First-principles data

Task: estimate the DFT (PBEsol) result for Zn5S4Te in I-4m2.
Answer: unit-cell edge length a 3.904 Å, lattice parameter c 27.32 Å, density 4.648 g/cc, mean nearest-neighbor separation 2.363 Å and closest atom–atom distance 2.339 Å

Q: What does DFT (PBEsol) give for Pb7S5Te2 in P-1?
A: The unit-cell edge length a is 4.287 Å, the unit-cell parameter b is 7.414 Å and the lattice parameter c is 12.83 Å.

Q: What does DFT (PBE) give for Si4GeC3 in P-43m?
A: The unit-cell edge length a is 4.696 Å.

Q: What does r2SCAN meta-GGA give for Y substituting for Th (14-fold site) in Th3Al2 in P4/mbm (1 in 18) (remark: doubtful: the cells may differ in a second way, such as a distortion that only some of them made, so their differences needn't come from the stated change)?
A: The unit-cell edge length a is 8.035 Å, the lattice parameter c is 4.344 Å, the mean distance between the dopant and its 14 nearest neighbours is 3.670 Å and the change in average atomic volume is 1.747 %.

Q: What does DFT (PBE) give for Sn_Al (next to 3 As and 1 Sb) in InGaAl2As2Sb2 in Pm (at a (001) biaxial strain of +1.2% (ordered structure's axes), site fraction 1/8)?
A: The unit-cell edge length a is 7.487 Å, the unit-cell parameter b is 4.358 Å, the lattice parameter c is 7.550 Å, the mean distance between the dopant and its 4 nearest neighbours is 2.805 Å and the change in average atomic volume is 0.458 %.

Q: What does DFT (PBE) give for Se_P (next to 6 Al) in ScAl2P3 in P-6m2 (substitution level 1/12)?
A: The unit-cell edge length a is 3.634 Å, the lattice parameter c is 9.104 Å, the mean distance between the dopant and its 6 nearest neighbours is 2.659 Å and the change in average atomic volume is 1.133 %.

Task: estimate the DFT (PBEsol) result for P_Te (next to 4 Cd) in Cd3HgSTe3 in P3m1 (with 8.33% phosphorus).
Answer: unit-cell edge length a 4.435 Å, lattice parameter c 14.62 Å, mean distance between the dopant and its 4 nearest neighbours 2.486 Å and change in average atomic volume -2.269 %

Q: What does r2SCAN meta-GGA give for Sb_Ti in ordered inverse spinel zinc orthotitanate (substitution level 1/4)?
A: The unit-cell edge length a is 6.045 Å, the lattice parameter c is 8.475 Å, the mean distance between the dopant and its 6 nearest neighbours is 1.995 Å and the change in average atomic volume is 2.061 %.

Q: What does DFT (PBEsol) give for Zn_Al (site 1 of 5) in InAl5As6 in Cm (with 6.67% zinc)?
A: The unit-cell edge length a is 15.08 Å, the unit-cell parameter b is 4.037 Å, the lattice parameter c is 9.678 Å, the mean distance between the dopant and its 4 nearest neighbours is 2.447 Å and the change in average atomic volume is -0.269 %.

Task: estimate the r²SCAN+D3(BJ) result for Zn3SiSe in P3m1.
Answer: unit-cell edge length a 4.028 Å, lattice parameter c 6.944 Å, density 5.159 g/cc, mean nearest-neighbor separation 2.434 Å and mean spacing of neighbouring layers 6.944 Å

Task: estimate the DFT (PBEsol) result for CuAu-ordered AlGaN2 in P-4m2.
Answer: unit-cell edge length a 3.142 Å and lattice parameter c 4.424 Å

Q: What does r2SCAN meta-GGA give for nickel orthotellurate (Ni3TeO6) in R3 (remark: not the ground state)?
A: The unit-cell edge length a is 5.105 Å and the lattice parameter c is 13.75 Å.
When Ni3TeO6 (R3) is measured, a = 5.11, c = 13.74 Å (trigonal (rhombohedral lattice), corundum-related, 300 K, hexagonal setting, X-ray diffraction).